B₄As₄S₇ [No. 2] | r2SCAN+rVV10 | B_0: 30 GPa
SrNiO3 [Pbca] | r2SCAN+U | B_0: 96 GPa
FeAsSe [No. 14] | r2SCAN | B_0: 136 GPa
Co₂Ni₈Ge [No. 12] | r2SCAN | B_0: 211 GPa
TiS2 [C2/m] | r2SCAN+rVV10 | B_0: 28 GPa [experimental value: TiS2 (P-3m1): bulk modulus = 45.9 GPa (by x-ray diffraction under pressure)]
Cs₂NaTlF₆ [No. 225] | r2SCAN+rVV10 | B_0: 44 GPa
Sc2Te3 [R-3m] | r2SCAN+rVV10 | B_0: 30 GPa
KNa₃GeNb₂TeO₁₂ [No. 12] | r2SCAN | B_0: 127 GPa
YHf₁₅Ge₁₆ [No. 8] | r2SCAN | B_0: 132 GPa
Mg₃ZnO₄ [No. 31] | r2SCAN | B_0: 130 GPa
LiAlP₂Se₆ [No. 163] | r2SCAN | B_0: 20 GPa
BaMg₂N₂ [No. 164] | r2SCAN | B_0: 92 GPa